When YScAu2Ge2 (space group P3m1) ((0001) biaxial strain, ε = -0.8%) is calculated with r²SCAN, the calculated band gap is 0.00 eV.
When RbLiF2 (space group Cmcm) is calculated with r²SCAN, the formation energy is -3.01 eV per atom.
We ran MACE-MPA-0 (machine-learned potential) on AuZn5 (space group P-62m) (-1.5% biaxial strain in the (0001) plane, other dimensions held) (remark: without LO-TO splitting) and found that its highest zone-center phonon is 172 cm⁻¹.
We ran r²SCAN on MnOsAl (space group P4/nmm) and found that its elastic constant C33 is 333.0 GPa, its elastic constant C44 is 209.6 GPa, its Poisson's ratio (Hill average) is 0.262, its longitudinal speed of sound in a polycrystal is 6.151 km/s, its transverse speed of sound in a polycrystal is 3.495 km/s and its elastic Debye temperature is 498.1 K.
When Sc3Zr (space group Pm-3m) is calculated with HSE06 (remark: without LO-TO splitting), the highest zone-center phonon is 215 cm⁻¹.
When Au2In (space group Cmc21) is calculated with PBEsol (remark: without LO-TO splitting), the highest zone-center phonon is 171 cm⁻¹.
When Mg2HgZn3Te6 (space group P3m1) is calculated with PBEsol0, the calculated smallest direct gap is 1.988 eV.
We ran OFR2 on PdPt2Al3 (space group P4/mmm) (lattice parameters set to PdNi2Al3 values) and found that its density of states within about 0.2 eV of the Fermi level is 0.296 states/eV per atom.
When Mo3Cr5 (space group P4/mmm) is calculated with PBEsol, the formation energy is 0.08 eV per atom.
We ran r²SCAN on K2AuCuSe2 (space group C2/m) and found that its electron effective mass is 0.42 electron masses.
When SrPtPdGa2 (space group I-4m2) is calculated with PBEsol, the density of states within about 0.2 eV of the Fermi level is 0.509 states/eV per atom, the elastic constant C11 is 101.4 GPa, the elastic constant C12 is 55.38 GPa, the elastic constant C13 is 78.70 GPa, the elastic constant C33 is 117.7 GPa and the elastic constant C44 is 47.91 GPa.
When In2Ti2O7 (space group C2/m) ((001) biaxial strain, ε = -3%) is calculated with CAM-B3LYP+SOC, the calculated band gap is 8.00 eV.
When CsRbLi4BiSb (space group Pmm2) is calculated with TASK (remark: doubtful), the hole mass (harmonic mean over directions) is 0.443 m_e.
When MgCd2S3 (space group I-4m2) is calculated with PBEsol, the volume is 24.0 Å³ per atom.
When Nb3Sc2Zn (space group P4/mmm) (lattice parameters set to Zr3Sc2Zn values) is calculated with r2SCAN+SOC, the density of states within about 0.2 eV of the Fermi level is 1.022 states/eV per atom.
In experiments on Co2FeSn (Fm-3m), the saturation moment per atom is 1.295 μB (film, 5 K, magnetometry). When full-Heusler Co2FeSn is calculated with PBEsol+SOC, the magnetic moment is 1.40 μB per atom.